First-principles data

According to SevenNet-0 (machine-learned potential), cubic palladium diselenide has an E$_f$ of -0.28 eV/atom.
According to DFT (PBEsol), WTa$_2$ (010) (space group Fmmm, No. 69) (9.2 Å thick film) has a calculated E$_{gap}$ of 0.00 eV.
According to DFT-LDA, niobium diarsenide (100) (space group C2/m, No. 12) (12.1 Å thick film) has an electron work function of 4.87 eV.
At the rev-vdW-DF2 level, a sheet of HfTiSe2Te2 (space group Pm) (2 layers) shows a DOS within ~0.2 eV of E$_F$ of 0.317 states/eV per atom.
According to SevenNet-l3i5 (machine-learned potential), W$_2$MoCrN$_4$ (space group Cm, No. 8) has an E$_f$ of -0.29 eV/atom.
At the r2SCAN meta-GGA level, the point defect P$_\text{C}$ in Hf$_4$C$_3$N (space group Pm-3m, No. 221) (1 of 12 replaced) (remark: doubtful) shows a substitution energy E$_{sub}$ of 1.31 eV.
At the PET-OMat-S (machine-learned potential) level, the neutral point defect V$_\text{Cu}$ in TiCu (space group P-6m2, No. 187) (36-site supercell, μ_Cu at the Cu-rich limit) shows a formation energy E$_f$ of 1.20 eV.
According to DFT (PBE), gallium oxide (space group R-3, No. 148) has a calculated E$_{gap}$ of 2.71 eV. As measured, Ga2O3 (C2/m) has a band gap of 4.9 eV (direct).
According to DFT-LDA, a sheet of O1-nickel dioxide (space group P-3m1, No. 164) (2 layers thick) has a calculated E$_g$^dir of 1.185 eV.
According to DFT (PBE), ordered Sn$_{0.5}$Ge$_{0.5}$O$_2$ (space group I4$_1$md, No. 109) has a calculated E$_g$^dir of 0.807 eV.
At the DFT-LDA level, Be$_5$O$_4$S (space group R3m, No. 160) shows a calculated maximum bandgap in the neighbourhood of the Fermi energy of 0.587 eV and a calculated energy of the lowest unoccupied state relative to the highest occupied state of 0.587 eV.
According to DFT (PBEsol), the neutral point defect Li$_\text{i}$ in chalcopyrite lithium indium telluride (space group I-42d, No. 122) (32-site supercell, all Δμ = 0 relative to the elemental phases) has a formation energy E$_f$ of -0.28 eV.
At the DFT (PBE) level, Pt$_2$AgZn (space group P4/mmm, No. 123) shows a DOS within ~0.4 eV of E$_F$ of 0.372 states/eV per atom.
At the DFT-LDA level, Mn$_2$Fe$_3$Co$_3$ (space group R-3m, No. 166) shows a calculated E$_{gap}$ of 0.00 eV.
At the DFT (PBEsol) level, ordered In$_{0.2}$Ga$_{0.8}$P$_{0.6}$As$_{0.4}$ (space group Cm, No. 8) shows a minimum interatomic distance of 2.356 Å.
According to RPBE, MoGaSi (0001) (space group P3$_2$12, No. 153) (8.8 Å thick film) has an electron work function of 3.98 eV.
At the rev-vdW-DF2 level, FeBiSbTe$_4$ (space group R3m, No. 160) shows a DOS within ~0.2 eV of E$_F$ of 0.769 states/eV per atom, a spin polarization ratio near the Fermi energy of -54.38 % and a largest single-site spin moment (m$_{max}$) of 3.041 Bohr magnetons.
According to PET-OMat-S (machine-learned potential), NaLiHfWO$_6$ (space group R3, No. 146) has a Hill shear modulus of 78.03 GPa, an isotropic Young's modulus in the Voigt–Reuss–Hill (VRH) scheme of 189.2 GPa, a C11 of 210.9 GPa, a C12 of 38.86 GPa, a C13 of 69.19 GPa and a C33 of 214.1 GPa.
According to DFT (PBEsol), CoFe (11-20) (space group P-6m2, No. 187) (7.5 Å thick film) (remark: not the ground state) has a magnetic moment per atom of 2.32 μB/atom.
At the r2SCAN meta-GGA level, a neutral C-on-Si antisite (site 2 of 6) in GeSi6C6Sn (space group Cm) (42-atom cell, from the pure elements) shows a formation energy E$_f$ of 3.03 eV.
According to DFT-LDA, the (0001) surface of Tl3Pb (space group P63/mmc) (8.4 Å film) has a calculated E$_{gap}$ of 0.00 eV.
At the RPBE+D3 level, GeSi$_3$C$_3$Sn (space group P3m1, No. 156) shows a DOS within ~0.4 eV of E$_F$ of 0.143 states/eV per atom.
At the DFT-LDA level, the (001) surface of Ge2Si3 (space group C2/m) (5.3 Å film, hydrogen-capped) shows a CBM depth below vacuum of 3.08 eV.
According to DFT (PBE), rutile germanium dioxide has a calculated E$_{gap}$ of 1.36 eV. When GeO2 (P42/mnm) is measured, the band gap is 4.68 eV (rutile, 10 K, optical absorption).